Computed values

According to DFT-HSE06, AgAlCd2Se4 (space group P1) has an average volume per atom of 27.0 Å³/atom.
At the DFT-PBEsol level, CrHf2Zn (space group P4/mmm) shows an average volume per atom of 16.7 Å³/atom.
According to DFT-PBEsol, IrZr (space group Pmma) has an average volume per atom of 17.3 Å³/atom. In experiments on IrZr (Pm-3m), the volume is 18.26 Å³/atom (diffraction).
At the DFT-PBEsol level, La2Au3Al4Ge (space group P-4m2) (-1% uniaxial strain along [100]) shows an average volume per atom of 20.2 Å³/atom.
According to SCAN+rVV10, AgScInAl (space group Pmmm) (+0.75% uniaxial strain along [010]) has an average volume per atom of 19.0 Å³/atom.
At the DFT-r2SCAN level, F6Fe2Pb (space group P-31m) shows an average volume per atom of 14.8 Å³/atom.
At the MACE-MPA-0 (machine-learned potential) level, Ba3CaRh2O8 (space group P-3m1) shows an average volume per atom of 17.4 Å³/atom.
According to rev-vdW-DF2, Cl2O2S (space group Fdd2) (remark: doubtful: it relaxed to a cell whose proportions differ from the given one's by over 8%) has an average volume per atom of 21.0 Å³/atom.